Computed values

- SmCuSb2 (P4/nmm), (111) surface: GGA-PBEsol workfunction 4.05 eV
- YCu2(121) surface (Imma): r²SCAN workfunction 3.44 eV
- CaZn5(21-32) surface (P6/mmm): r²SCAN workfunction 3.92 eV
- Cs3In2Sb2(013) surface (Immm): r2SCAN+rVV10 workfunction 2.24 eV
- Nb4NiGe(102) surface (P4/mcc), no spin: r²SCAN workfunction 3.94 eV
- Tm3GaN (Pm-3m), (310) surface: r²SCAN workfunction 3.37 eV
- LaMn2Si2(105) surface (I4/mmm): r²SCAN workfunction 3.46 eV
- hexagonal MnPtGa (P63/mmc), (0001) surface: r²SCAN workfunction 3.76 eV
- Ta2TeSe2 (P21/m), (10-1) surface: r2SCAN+rVV10 workfunction 4.53 eV
- HfBi(010) surface (Cmcm): r²SCAN workfunction 4.28 eV
- Y6CdTl5(010) surface (Cmmm): r²SCAN workfunction 3.66 eV
- hcp Dy (P63/mmc), (10-11) surface: r²SCAN workfunction 3.14 eV [lab value: Dy (P63/mmc): work function = 3.25 eV (polycrystal, experimental value quoted from Rare Earth Metals and Alloys)]
- ScNb2B6(30-32) surface (P6/mmm): r²SCAN workfunction 4.18 eV
- Sc8OsPt2(11-1) surface (C2/m): r²SCAN workfunction 2.85 eV
- Y4Pd3Al16(101) surface (P4/mmm): GGA-PBEsol workfunction 4.18 eV
- Y2SeCl2 (R-3m), (0001) surface: r2SCAN+D4 workfunction 3.54 eV